Calculated properties

1. beta-copper(I) chloride: PBEsol calculated direct band gap 0.564 eV; vs experiment: CuCl (sphalerite, F-43m): band gap = 3.4 eV (4.2 K, direct)
2. aluminum vanadate (Cmmm, No. 65): PBE cell volume per atom 9.5 Å³ per atom
3. In2CrO6 (P-31m), +1.5% uniaxial strain along [0001]: PBEsol energy difference ΔE with respect to the unstrained lattice 1.364 meV/atom, applied uniaxial stress (σ > 0 for tension) 2.850 GPa
4. ordered Zr<sub>0.5</sub>Ti<sub>0.5</sub>O<sub>2</sub> (I-4m2, No. 119), +2% biaxial strain in the (001) plane: PBEsol (remark: without LO-TO splitting) top zone-centre optical mode 616 cm^-1; vs experiment: unstrained Zr0.5Ti0.5O2 (zirconium titanate, Zr/Ti disordered, Pbcn): highest zone-centre phonon = 790 cm⁻¹ (powder, Raman spectroscopy)
5. GeSSe, nanosheet: PBEsol (remark: doubtful: the k-mesh, or the interpolation on it, may be too coarse; without LO-TO splitting) top zone-centre optical mode 365 cm^-1
6. germanium dioxide (Fm-3m, No. 225): r2SCAN+D3(BJ) (remark: doubtful: it includes the strain energy of another functional's geometry) E<sub>f</sub> -1.10 eV per atom; vs experiment: GeO2 (phase not stated): formation enthalpy = -580 kJ/mol (298 K)
7. Ba<sub>2</sub>CeS<sub>6</sub>W (P4/mmm, No. 123): PET-OMat-S (machine-learned potential) incompressibility 61 GPa
8. NaCl (P63mc), on the lattice of AgCl: PET-OMat-S (machine-learned potential) (remark: without LO-TO splitting) top zone-centre optical mode 233 cm^-1; vs experiment: NaCl (Fm-3m): highest zone-centre phonon = 164 cm⁻¹ (film, far-infrared transmission)
9. Cr<sub>3</sub>NiPb<sub>4</sub> (P-3m1, No. 164): LDA (remark: doubtful) net magnetization 0.47 μB/atom
10. CoNiPdPtSi<sub>8</sub> (R3m, No. 160): r2SCAN+rVV10 cell volume per atom 14.2 Å³ per atom
11. ordered Ta<sub>0.6</sub>Nb<sub>0.4</sub>Ru (P2/m, No. 10): PBE shortest bond length from Nb to its first coordination sphere 2.661 Å, first-shell Nb bond distance (max.) 3.081 Å
12. ordered GeS<sub>0.25</sub>Se<sub>0.75</sub> (Pm, No. 6), -2% biaxial strain in the (001) plane: rev-vdW-DF2 cell volume per atom 22.2 Å³ per atom